Calculated properties

Task: estimate the r2SCAN+D3(BJ) result for a freestanding sheet of VF4 (space group P21/c, #14) (2-layer-thick film).
Answer: largest local spin magnetic moment μ_spin 1.010 μ_B

Q: What does WC give for CoAuIn2 (space group Cmmm) (remark: doubtful)?
A: The largest local spin magnetic moment μ_spin is 1.060 μ_B.

Q: What does TPSS give for Nb2FeAlBa4O12 (space group Amm2, #38) (remark: doubtful)?
A: The largest local spin magnetic moment μ_spin is 0.991 μ_B and the formation energy referenced to the Pmm2 phases of Ba2FeNbO6 and Ba2AlNbO6 is 29.62 meV atom⁻¹.

Task: estimate the LDA result for Cr4AlCuS8 (space group I-4m2, #119) (remark: doubtful: the moment doesn't fit the electron count, so bands are partly filled on this k-mesh).
Answer: largest local spin magnetic moment μ_spin 2.842 μ_B
When Cr4AlCuS8 (orthorhombic distorted breathing pyrochlore, Imm2) is measured, the ordered moment is 2.2 μB (for Cr, 2 K, powder neutron diffraction).

Q: What does LDA give for NiO8ICl (space group R3)?
A: The largest local spin magnetic moment μ_spin is 1.530 μ_B.

Q: What does revTPSS give for a sheet of SnCrTe3?
A: The largest local spin magnetic moment μ_spin is 3.070 μ_B.

Q: What does r²SCAN give for O-site Cl in tetragonal scheelite VBiO4 (space group I41/a, #88) (doped with 12.5% chlorine) (remark: doubtful: differences from other cells or methods may come from unequal k-meshes, smearings or other settings)?
A: The largest local spin magnetic moment μ_spin is 0.679 μ_B.

Task: estimate the r²SCAN result for Gd3LaO6 (space group Pm, #6).
Answer: largest local spin magnetic moment μ_spin 6.848 μ_B